DFT results

In the lab, Mn2Sb (P4/nmm) shows a volume of 18.17 Å³/atom (diffraction). With PET-OMATPES (a learned potential that was trained on r²SCAN), at its own relaxed structure and not DFT's, we obtain for Cu2Sb-type Mn$_{2}$Sb an atomic volume of 19 A^3/atom. In the lab, NbCr2 (Fd-3m) shows a volume of 14.13 Å³/atom (diffraction). With DFT (LDA), we obtain for C15 NbCr$_{2}$ (Fd$\bar{3}$m, no. 227) an atomic volume of 13 A^3/atom. In experiments on CuAlO2 (R-3m), the volume is 10.04 Å³/atom (diffraction). Calculations on 3R-CuAlO$_{2}$ with DFT-PBE yield an atomic volume of 10 A^3/atom. Calculations on CaZn$_{2}$ (Imma, no. 74) with DFT-r2SCAN yield an atomic volume of 21 A^3/atom.